Computed values

crystal & space group & method & cell volume per atom [A^3/atom] & measured \\
\hline
Cs$_2$AlH$_5$ & P4/mmm, tetragonal & SevenNet-l3i5 (machine-learned potential) & 20 & - \\
Ti$_6$NbMoCo$_4$ & I4/mmm, tetragonal & AM05 & 14 & - \\
CdV$_2$O$_6$ & Amm2, orthorhombic & r2SCAN & 17 & CdV2O6 (C2/m): volume = 12.01 Å³/atom (diffraction) \\
RbBeI3 & C2/m & r2SCAN & 40 & - \\
Y$_2$Sc$_3$GaN$_6$ & C2/m, monoclinic & r2SCAN & 12 & - \\
ZrPtZn & P-62m & r2SCAN+D3(BJ)-ATM & 17 & - \\
Ta$_5$Pd & Cmmm, orthorhombic & EAM (force field) & 18 & - \\
SnWMoSe$_6$ & Cm, monoclinic & r2SCAN+D3(BJ) & 22 & - \\